How well do first-principles methods describe RbBa2P5O15 (Pc)?

### Volume
| source | value | notes |
|---|---|---|
| vdW-DF3-opt2 | 14.93 Å³/atom | calculated |
| revTPSS | 15.53 Å³/atom | calculated |
| PBEsol | 15.04 Å³/atom | calculated |
| PBE0 | 15.45 Å³/atom | calculated |
| rev-vdW-DF2 | 15.08 Å³/atom | calculated |
| HSE06 | 15.45 Å³/atom | calculated |
| BLYP | 16.43 Å³/atom | calculated |
| LDA | 14.23 Å³/atom | calculated |
| r2SCAN | 15.16 Å³/atom | calculated |
| HSE06+D3 | 14.73 Å³/atom | calculated |
| PBE+D3 | 15.21 Å³/atom | calculated |
| PBE | 15.84 Å³/atom | calculated |
| vdW-DF-cx | 15.03 Å³/atom | calculated |
| revPBE | 16.71 Å³/atom | calculated |
| expt. | 14.94 Å³/atom | 173 K, diffraction |